HfSn₄S₄Se₆ [P3m1], +2% (0001) biaxial strain, out-of-plane dimension fixed by r2SCAN+D3(BJ) -> computed band gap Eg 0.99 eV
lanthanum platinum indium silicide La₂Pt₄InSi₃ [P4̄m2], biaxial ε∥ = +2%, (001) plane by TASK -> DOS near EF (about ±0.2 eV) 0.433 states/eV per atom
C₂H₁₂N₁₂O₄ [C2/c], pressurized to 1 GPa by DD-r2SCANH -> computed band gap Eg 4.92 eV
Li₄Hf₂Se₅S [Pm] by PET-OMat-S (machine-learned potential) -> atomic volume 20.5 Å³ per atom
BaErP₂O₈ [P3̄m1] by MACE-MPA-0 (machine-learned potential) -> incompressibility 62 GPa
titanium ruthenium bromide TiRuBr₆ [P3̄1m] by HSE06 -> computed band gap Eg 1.44 eV
MgZn₄S₃Se₂ [R3m] by r²SCAN -> heat of formation -1.06 eV per atom
PbGeSeO₆ [P312], under uniaxial strain of +0.75% in the [0001] direction by N12 -> atomic volume 12.8 Å³ per atom
Ti₂Au₃ intermetallic [Cmcm] by EAM (force field) -> frequency of the lowest Γ-point optical mode (negative values denote imaginary frequencies) 53.59 cm-1
GeS [P21/m] by rev-vdW-DF2 -> atomic volume 20.6 Å³ per atom; vs experiment: GeS (Pnma): volume = 20.48 Å³/atom (diffraction)
Ca4HgPb2 [R-3m] by PBEsol -> frequency of the lowest Γ-point optical mode (negative values denote imaginary frequencies) 42.77 cm-1
TaNiGa intermetallic [Cmcm] by SevenNet-l3i5 (machine-learned potential) -> Hill shear modulus 30.48 GPa, isotropic Young's modulus in the Voigt–Reuss–Hill (VRH) scheme 86.51 GPa, energy difference ΔE with respect to the F4̄3m phase -89.50 meV atom⁻¹, ν (Hill average) 0.419, longitudinal wave speed cL in a polycrystal 4.299 km/s, vt (polycrystal) 1.604 km/s
Al2Ti2O7 [Fd-3m] by rSCAN -> computed minimum direct energy gap 1.100 eV
lithium scandium niobium oxide LiSc₂NbO₆ [R3] by HSE06+BSE -> ground-state direct-exciton binding energy 1.144 eV, spectral position of the lowest-energy bright exciton 4.694 eV, energy at which optical absorption first reaches 10 per micrometre 4.621 eV, R at 589 nm 14.04 %, refractive index at 589 nm 2.199
Sc3Pd2Cu [P-3m1] by PBEsol (remark: without LO-TO splitting) -> highest-frequency Γ mode without LO–TO splitting 243 cm-1
SrLaCuS3 [Cmcm], -1.6% uniaxial strain along [010] by PET-OMAD-S (machine-learned potential) -> atomic volume 22.8 Å³ per atom
Ag₂MgSiO₄ [I4̄], pressurized to 8 GPa by SCAN -> atomic volume 12.1 Å³ per atom
rhombohedral Lu₆UO₁₂ by r2SCANh -> computed band gap Eg 2.93 eV
C₂N₄O₄Te₃ [C2/c], under uniaxial strain of +3% in the [100] direction by HSEsol -> computed minimum direct energy gap 1.282 eV
Ag4AlGa3S8 [C2] by N12-SX -> computed band gap Eg 2.51 eV
C₃H₁₂GaN [R3m] by vdW-DF3-opt1 -> computed minimum direct energy gap 5.546 eV
sodium scandium titanium oxide NaScTi₂O₆ [R3] by TASK -> computed minimum direct energy gap 4.132 eV
ZrSn₂S₄Se₂ [Cm], under uniaxial strain of +0.8% in the [010] direction by LAK -> harmonic mean of the directional hole effective masses 0.494 mₑ
Sn₃SiC [Ima2] by PET-OMat-S (machine-learned potential) -> atomic volume 21.1 Å³ per atom
BaAgPO₄ [P4̄2₁m] by vdW-DF-C09 (remark: doubtful: it relaxed to a cell whose proportions differ from the given one's by over 8%) -> me* 0.50 mₑ
Sr2CuSb [Fm-3m] by PBEsol -> incompressibility 39 GPa
Ti₃Cr₂ intermetallic [R3̄m] by r²SCAN -> heat of formation 0.11 eV per atom
Mo, biaxial ε∥ = -0.75%, (111) plane by spline MEAM (force field) -> E_strain 2.098 meV atom⁻¹, direction-averaged in-plane stress σip (positive for tension) -2.839 GPa
barium mercury germanide BaHgGe [P6₃/mmc] by SCAN -> computed band gap Eg 0.00 eV
scandium yttrium sulfide Sc₂YS [R3̄m] by SevenNet-l3i5 (machine-learned potential) -> atomic volume 24.0 Å³ per atom
Cd2Cu2PAs [P-6m2], on the lattice of Ca2Cu2PAs by r²SCAN -> DOS near EF (about ±0.2 eV) 0.299 states/eV per atom
ScPt₂Zn₂ intermetallic [P4/mmm] by MACE-MPA-0 (machine-learned potential) -> incompressibility 111 GPa